{"compound": "LiB", "space_group": "Fd-3m, no. 227", "method": "HSE06", "calculated band gap [eV]": 2.01}
{"compound": "Ta2KCsO6", "space_group": "P4/mmm, no. 123", "method": "r2SCAN+rVV10", "ΔEf [eV/atom]": -2.84}
{"compound": "KTaS2", "space_group": "P63/mmc", "method": "r²SCAN", "total magnetic moment per atom [μB/atom]": 0.00}
{"compound": "Ni2MgCl6", "space_group": "Fdd2, no. 43", "method": "PBE", "density [g/cc]": 3.04, "cohesion energy [eV/atom]": 3.18}
{"compound": "Ir3LuB2", "space_group": "P6/mmm, no. 191", "method": "r²SCAN", "total magnetic moment per atom [μB/atom]": 0.00}
{"compound": "FeMoO5P", "space_group": "Imma, no. 74", "method": "r2SCAN+U", "maximum local magnetic moment [μB]": 3.45, "magnetisation μ0M [T]": 0.00, "min(E_non-FM) − EFM [meV per magnetic atom]": -122}
{"compound": "Ni3Co2CaP3", "space_group": "Cmcm, no. 63", "system": "spin-paired calculation", "method": "r²SCAN", "calculated band gap [eV]": 0.00}
{"compound": "Ba2Mn2O5", "space_group": "Pbam", "method": "r2SCAN+U+rVV10", "ΔEf [eV/atom]": -2.56}
{"compound": "CdMg2P2", "space_group": "P3m1, no. 156", "method": "r2SCAN+rVV10", "mean atomic volume [Å^3/atom]": 19.8}
{"compound": "Ca2LiP", "space_group": "P6_3/mmc, no. 194", "method": "r2SCAN+rVV10", "total magnetic moment per atom [μB/atom]": 0.00}
{"compound": "Al8Cu4Y", "space_group": "I4/mmm, no. 139", "method": "PBE", "density [g/cc]": 4.65, "E_hull (compound itself excluded from the hull) [meV/atom]": -5, "cohesion energy [eV/atom]": 3.83, "N(EF) [per eV per atom]": 0.28}
{"compound": "Ba3MgSb2O9", "space_group": "P63/mmc", "method": "HSE06", "calculated band gap [eV]": 4.82}
{"compound": "CdNa2O2", "space_group": "Cc, no. 9", "method": "r2SCAN+U", "ΔEf [eV/atom]": -1.39}
{"compound": "BaSe2", "space_group": "P6_3/mmc, no. 194", "method": "HSE06+D3", "total magnetic moment per atom [μB/atom]": 0.00}
{"compound": "Cs2LiIrC6N6", "space_group": "Fm-3m, no. 225", "method": "r2SCAN+rVV10", "shear modulus μ [GPa]": 6, "Young's modulus E [GPa]": 17}
{"compound": "Zr6BaS8", "space_group": "R-3, no. 148", "method": "PBE", "total magnetic moment per atom [μB/atom]": 0.00}
{"compound": "TiZr3S6", "space_group": "C2/m, no. 12", "method": "r²SCAN", "maximum local magnetic moment [μB]": 0.68, "magnetisation μ0M [T]": 0.00, "unsigned degree of spin polarisation at EF [%]": 0.0, "min(E_non-FM) − EFM [meV per magnetic atom]": -3}
{"compound": "AuEuGe", "space_group": "Imm2, no. 44", "method": "r2SCAN+U, with Eu²⁺ and U = 5 eV", "position of the lowest unoccupied 4f level (r2SCAN+U) [eV]": 8.5, "r2SCAN+U energy of the highest occupied 4f state [eV]": -1.7}
{"compound": "PdScY", "space_group": "Pnma, no. 62", "system": "species: O2", "method": "r²SCAN", "negative of the reaction energy for O2 uptake [eV per molecule]": 12.78, "first-step gravimetric O2 capacity [%]": 5.7}
{"compound": "AgLaSrH6", "space_group": "I4mm, no. 107", "method": "r2SCANh", "calculated band gap [eV]": 1.61}
{"compound": "Fe3Li5N4", "space_group": "Cmmm, no. 65", "method": "r²SCAN", "calculated minimum direct band gap [eV]": 0.23}
{"compound": "SrZrGeO5", "space_group": "C2/c", "method": "r2SCAN+rVV10", "mean atomic volume [Å^3/atom]": 14.0}
{"compound": "K5Te3", "space_group": "I4/m, no. 87", "measured": "volume 38.71 Å³/atom (diffraction)", "method": "r2SCAN+rVV10", "mean atomic volume [Å^3/atom]": 37.0}
{"compound": "In2Li3", "space_group": "R-3m, no. 166", "measured": "formation enthalpy -130.5 kJ/mol, or -0.2705 eV/atom (298 K, solution calorimetry in liquid tin)", "method": "r²SCAN", "ΔEf [eV/atom]": -0.38}
{"compound": "U4K3O13", "space_group": "Cmcm, no. 63", "method": "r2SCAN+U", "density [g/cc]": 6.97, "E_hull (compound itself excluded from the hull) [meV/atom]": 124}
{"compound": "Bi2InNa", "space_group": "P4/mmm, no. 123", "method": "r²SCAN", "mean atomic volume [Å^3/atom]": 28.9}
{"compound": "CaMgRhH5", "space_group": "P42mc", "method": "HSE06", "calculated minimum direct band gap [eV]": 1.63}
{"compound": "Cr4K3S8", "space_group": "R-3m, no. 166", "method": "PBE", "ΔEf [eV/atom]": -0.77}
{"compound": "Mn2OF2", "space_group": "Cc, no. 9", "method": "r2SCAN+U", "E_hull (compound itself excluded from the hull) [meV/atom]": 46}
{"compound": "BiRbSe2", "space_group": "R-3m, no. 166", "method": "DD-RSH-CAM with spin-orbit coupling", "calculated energy by which the lowest direct gap exceeds the band gap with the DD-RSH-CAM functional [eV]": 0.36}
{"compound": "HfCu2TeS2", "space_group": "C2/m, no. 12", "method": "r²SCAN", "total magnetic moment per atom [μB/atom]": 0.00}
{"compound": "Mg3Fe2O8H4", "space_group": "P-3m1, no. 164", "method": "r2SCAN+rVV10", "ΔEf [eV/atom]": -1.95}